DFT results

formula	space group	theory	volume [Å3/atom]	observed
YVB4	P6/mmm	PBEsol	9	-
half-Heusler TiRhSb	-	LDA	18	-
InS	Pnnm	PET-OMAD-S (machine-learned potential)	23	volume 23.29 Å³/atom (diffraction)
CsKScBiTe4	P2/m	SCAN	37	-